## Co9S8 (Fm-3m)
r2SCAN results
calculated bandgap: 0.00 eV
expt.: band gap = 0 eV (metallic, no gap)

## Ca3Mn2O7 (I4/mmm)
r2SCAN results
calculated bandgap: 1.32 eV
expt.: Ca3Mn2O7 (Cmc21): band gap = 1.29 eV (polycrystal, 295 K, diffuse reflectance)